trigonal K2Ta2WO9 (space group P3m1) by at 0 K, r2SCAN => largest clamped electro-optic coefficient 63.86 pm/V, constant-strain EO figure of merit n³r in the most favorable direction 713.1 pm/V, maximum clamped EO figure of merit n³r/εr (εr in the field direction) 12.63 pm/V
Na2ZnSnS4 (space group I-4) by r2SCAN, of the electrons alone, at long wavelengths => refractive index (RI) 2.081, birefringence magnitude 0.019
rosiaite-type strontium metaantimonate by r2SCAN+rVV10 => atomic volume 14.3 Å³/atom; vs experiment: volume 14.35 Å³/atom (294 K, diffraction)
cubic HfNbReRu (space group F-43m) by r2SCAN => ΔEf -0.51 eV atom⁻¹
Li2MgZnSb2 (space group Pmc21) by HSE06 => calculated band gap 0.98 eV
β-zirconium nitride chloride by HSE06 => calculated band gap 2.73 eV; vs experiment: band gap 3.0 eV
orthorhombic Mg2VN3 (space group Pna21) by r2SCAN => ΔEf -1.15 eV atom⁻¹
layered perovskite samarium dititanate by HSE06 (remark: 4f levels left out) => calculated minimum direct energy gap 4.61 eV; vs experiment: Sm2Ti2O7 (Fd-3m): band gap 3.5 eV